Computed values

crystal & space group & case & observed & theory & remark & result \\
\hline
monoclinic ordered Hf0.5Ti0.5O2 & C2/m & (100) facet, 6.1 Å film & - & r2SCAN+D3(BJ)-ATM & - & calculated smallest direct gap 2.352 eV \\
hexagonal ordered Hf0.5Zr0.5N & P-6m2 & (11-20) facet, 4.8 Å film & - & PBE & - & WF 3.67 eV \\
MgZn5O6 & P3m1 & In substituting for Zn (site 2 of 5), 1 in 15 & - & WC & - & calculated widest band gap in the vicinity of the Fermi level 0.558 eV; calculated E_LUMO − E_HOMO 0.000 eV \\
monoclinic NbSb2 & C2/m & (110) facet, 6.7 Å film & - & PET-OMAD-S (machine-learned potential) & - & surface formation energy 1.15 J/m2 \\
monoclinic Mo4Nb3 & C2/m & (001) facet, 14.2 Å film & - & LDA & - & WF 3.36 eV \\
L10 PtPd & P4/mmm & - & - & EAM (force field) & - & mean atomic volume 14.7 Å³ per atom \\
triclinic ZnMnO2 & P1 & neutral Vac_Zn center (site 1 of 2), 32-atom cell, from the pure elements & - & PBE & - & energy of formation 1.93 eV \\
trigonal ZrSeTe & P3m1 & ultrathin sheet, 1 layer & - & optB86b-vdW & - & density of electronic states g(E) within roughly 0.2 eV on either side of the Fermi level 0.266 states/eV per atom \\
BiSbSeTe2 & Cm & - & - & PET-OMat-S (machine-learned potential) & - & mean atomic volume 34.5 Å³ per atom \\
monoclinic AgP2SbSe6 & C2 & ultrathin sheet, 2 layers & - & r2SCAN+D3(BJ) & - & electron effective mass m* 0.52 m_0 \\
trigonal Ti3LiS6 & P-3m1 & Zr_Ti center (site 1 of 2), 1 in 12 & - & LDA & - & density of electronic states g(E) within roughly 0.4 eV on either side of the Fermi level 0.357 states/eV per atom \\
cubic PtTiSi & F-43m & - & - & r2SCAN+rVV10 & - & calculated widest band gap in the vicinity of the Fermi level 1.098 eV; calculated E_LUMO − E_HOMO 1.098 eV \\
MgZn3O4 & P3m1 & F substituting for O (site 1 of 4), 1 in 16 & - & PBE & - & lattice parameter a 3.313 Å; length of lattice vector c 10.59 Å; mean distance between the dopant and its 4 nearest neighbours 2.192 Å; change in average atomic volume 1.898 % \\
rhombohedral InTe & R3m & ultrathin sheet, 3 layers & InTe (P63/mmc): band gap = 1.8 eV (film, 2 layers, scanning tunnelling spectroscopy) & HSE06@PBE & - & calculated E_g 1.15 eV \\
triclinic ordered Si0.5Sn0.5 & P1 & neutral Vac_Sn center (site 1 of 6), 24-atom cell, Si-rich & - & PBE & doubtful: it includes the strain energy of another functional's geometry & energy of formation 0.89 eV \\
trigonal Cd3SeTe2 & P3m1 & I_Se center (site 1 of 2), 1 in 6 & - & PBE & doubtful: it includes the strain energy of another functional's geometry & energy of substitution 0.54 eV \\
monoclinic ordered BiSbS1.5Te1.5 & Cm & ultrathin sheet, 1 layer & - & PBE+D3(BJ) & doubtful & ionisation energy 5.97 eV \\
tetragonal CaSeO4 & I41/a & (001) facet, 8.7 Å film & - & HSE06@PBE & - & electron affinity χ 3.40 eV \\
ZnO & I4/mmm & neutral Zn vacancy, under -0.8% of biaxial strain in the (001) plane, 32-atom cell, Zn-rich & - & PW91 & doubtful: it includes the strain energy of another functional's geometry & energy of formation 4.23 eV \\
rhombohedral GeBiSbSe4 & R3m & ultrathin sheet, 1 layer & - & r2SCAN+rVV10 & doubtful: it includes the strain energy of another functional's geometry & E_form -0.24 eV atom⁻¹ \\
orthorhombic ordered WGe0.5Si1.5 & Amm2 & neutral Vac_W center (next to 2 Ge and 8 Si), 36-atom cell & - & r2SCAN+D3(BJ) & - & density of electronic states g(E) within roughly 0.4 eV on either side of the Fermi level 0.123 states/eV per atom \\
HgZn2S3 & P63mc & neutral Zn vacancy (site 2 of 2), 36-atom cell, from the pure elements & - & LDA & doubtful: it includes the strain energy of another functional's geometry & energy of formation 4.05 eV \\
orthorhombic ordered Mg0.25Cd0.25Zn0.5O & Amm2 & (110) facet, 7.7 Å film & - & PBE & - & ionisation energy 5.29 eV \\
4H-SiC & - & neutral Vac_C center (site 2 of 2), 32-atom cell, C-rich & - & PBE & - & energy of formation 3.94 eV \\
monoclinic ordered GaAs0.5P0.5 & Cm & (010) facet, 17.6 Å film & - & LDA & doubtful: it includes the strain energy of another functional's geometry & surface formation energy 0.80 J/m2 \\
rhombohedral Al2GaScO6 & R3 & - & - & LDA & - & lattice parameter a 4.907 Å; length of lattice vector c 13.36 Å; mass density 4.732 g/cm^3; mean nearest-neighbour distance 1.882 Å; mean Al–neighbor distance (6 nearest neighbors) 1.906 Å \\
monoclinic Ga2NAs & C2/m & (110) facet, 3.4 Å film & - & PBEsol & - & electron affinity χ 4.25 eV \\
1T-HfS2 & P-3m1 & sheet, 4 layers & - & PBE+D3(BJ) & - & electron affinity χ 5.24 eV \\
orthorhombic TaTiSi4 & F222 & - & - & r²SCAN & - & density of electronic states g(E) within roughly 0.4 eV on either side of the Fermi level 0.265 states/eV per atom \\
niccolite (NiAs) & - & (11-20) facet, 5.4 Å film & - & PBEsol & - & WF 4.88 eV \\
trigonal CSi2 & P3m1 & - & - & PBEsol & - & density of electronic states g(E) within roughly 0.2 eV on either side of the Fermi level 0.218 states/eV per atom \\
trigonal Ca2Mg4AsBi3 & P3m1 & - & - & PET-OMat-S (machine-learned potential) & - & elastic modulus C44 25.02 GPa; ν_H 0.254 \\